{"compound": "L12 Pt3Ni", "system": "zinc replacing platinum, with 4.17% zinc", "method": "DFT-PBEsol", "lattice parameter along the a axis [Å]": 3.819, "average bond length at the dopant site (12 nearest neighbors) [Å]": 2.677, "ΔV_atom/V_atom [%]": -0.475}
{"compound": "NiPtGe2", "space_group": "Pmc21", "system": "(010) surface plane, 17.9 Å thick film", "method": "DFT-PBE", "remark": "doubtful: it includes the strain energy of another functional's geometry", "E_surf [J/m²]": 1.66}
{"compound": "NbTaSc2O8", "space_group": "C222", "method": "DFT-PBEsol", "remark": "doubtful", "reciprocal of the direction-averaged inverse hole effective mass [m_0]": 1.821}
{"compound": "tin monoxide", "space_group": "Pmn21", "system": "ultrathin sheet, N = 2 layers", "method": "PBE+D3(BJ)", "E_vac − E_VBM [eV]": 5.13, "experiment": "SnO (P4/nmm): ionisation energy 4.65 eV (film, p-type, measured in air, photoelectron spectroscopy in air)"}
{"compound": "zircon-type yttrium orthovanadate", "system": "(110) surface plane, 10.1 Å thick film", "method": "revPBE", "E_vac − E_VBM [eV]": 7.42}
{"compound": "NbSiAs", "space_group": "P4/nmm", "method": "DFT-r2SCAN", "volume per atom [A^3/atom]": 16.2, "experiment": "volume 16.04 Å³/atom (diffraction)"}
{"compound": "BaPSe3", "space_group": "P21/c", "system": "(010) surface plane, 8.1 Å thick film", "method": "DFT-PBE", "avg. NN distance rNN [Å]": 2.434, "film thickness (nucleus to nucleus) [Å]": 7.696, "minimum atomic pair distance r_min [Å]": 2.194}
{"compound": "GaInSSe", "space_group": "P63mc", "method": "HSE06@PBE", "theoretical Eg (direct) [eV]": 1.286}